First-principles data

compound, space group, case, theory, remark, result, measured
zirconium titanate (ZrTiO4), Pmma, uniaxially strained by +0.75% along [010], PBEsol, -, computed smallest valence-to-conduction band gap at the same k-point 2.164 eV, "unstrained ZrTiO4 (alloy, Pbcn): band gap = 3.65 eV (diffuse reflectance at room temperature)"
TaVRh2, P4/mmm, -, PBEsol, -, DOS within ~0.2 eV of EF 0.925 states/eV per atom; mean Fermi velocity ⟨vF⟩ 3.930 10⁵ m/s, -
fluorite TiO2, Fm-3m, -, MACE-MPA-0 (machine-learned potential), -, total energy with respect to the anatase phase 275.4 meV per atom, -
CsCl-type ruthenium monosilicide, -, pressure: 12 GPa, PBE, -, cell volume per atom 12.2 Å³/atom, -
ZnTeO4, Pnma, -, PBE+D3(BJ), -, computed smallest valence-to-conduction band gap at the same k-point 1.101 eV, -
AgBr, -, sheet, vdW-DF, -, ionization potential 6.67 eV, -
PtCoCuAl, P4mm, using the TiCoCuAl cell parameters, PBEsol, -, DOS within ~0.2 eV of EF 0.879 states/eV per atom; mean Fermi velocity ⟨vF⟩ 2.650 10⁵ m/s; spin polarization near the Fermi level -52.11 %; maximum local spin moment 1.063 μB, -
BeBrCl, Ima2, -2% uniaxial strain along [001], HSE06@PBE, -, computed band-gap energy 7.02 eV, -
Pb2STe, R-3m, -, PBEsol, -, elastic tensor component C33 71.97 GPa; elastic tensor component C44 47.36 GPa; Hill-averaged Poisson ratio 0.263; longitudinal wave velocity of the polycrystalline aggregate 3.337 km/s; S-wave velocity of the polycrystalline material 1.891 km/s; ΘD (elastic) 203.1 K, -
Fe2MnNi, P2/m, -, SevenNet-l3i5 (machine-learned potential), -, ΔEf 0.00 eV per atom, -
CdZnO2, P3m1, +2.4% biaxial strain in the (0001) plane, PET-OMAD-S (machine-learned potential), -, lowest q = 0 optical phonon frequency ν_opt (minus sign if imaginary) 70.38 cm-1, -
NbSeI2, -, "sheet, -2.4% biaxial strain in its plane", PET-MAD-S 1.6 (machine-learned potential), -, strain energy per atom 9.920 meV per atom; mean in-plane 2D stress (positive = tensile) -1.464 N/m, -
Mo6C5, C2/m, -, LDA, -, ΔEf -0.03 eV per atom, -
Gd4PtPb, F-43m, -, PBE+U, -, maximum local spin moment 7.100 μB, -
Au3CuSn4, P2/m, -, PBEsol, -, DOS within ~0.2 eV of EF 0.330 states/eV per atom, -
platinum dioxide (PtO2), Fm-3m, -, SevenNet-l3i5 (machine-learned potential), -, ΔEf -0.05 eV per atom, PtO2 (phase not stated): formation enthalpy = -133.98 kJ/mol (298 K)
Fe3Co5, Pmm2, -1.5% uniaxial strain along [001], EAM (force field), -, strain energy per atom 1.271 meV per atom; applied uniaxial stress (σ > 0 for tension) -2.333 GPa, -
Sr2CaWO6, Fm-3m, -, PBE, -, cell volume per atom 14.5 Å³/atom, "Sr2CaWO6 (P21/c): volume = 13.84 Å³/atom (293 K, diffraction)"
FeCoPtNi, Pmmm, -, PBE, -, longest Co–X distance (X = first-shell neighbor) 2.621 angstrom, -
CuFeSeTe, Pmm2, -1.6% biaxial strain parallel to (001), rev-vdW-DF2, -, "maximum local spin moment 2.782 μB; strain energy per atom 2.651 meV per atom; average in-plane normal stress (+ tensile, − compressive) -1.112 GPa", -
α-quartz GeO2, P3221, +0.75% uniaxial strain along [1-100], PBEsol, -, conduction-band effective mass 0.40 m_0, -
rutile-type nickel fluoride, -, -, r2SCAN, without LO-TO splitting, highest optical phonon frequency at Γ 533 cm-1, -
Ti2Sn3O10, P4_2/mnm, -, r2SCAN, -, cell volume per atom 11.4 Å³/atom, -
TiSi2O6, C2, +0.75% biaxial strain parallel to (001), rigid-ion Morse (force field), -, lowest q = 0 optical phonon frequency ν_opt (minus sign if imaginary) 112.8 cm-1, -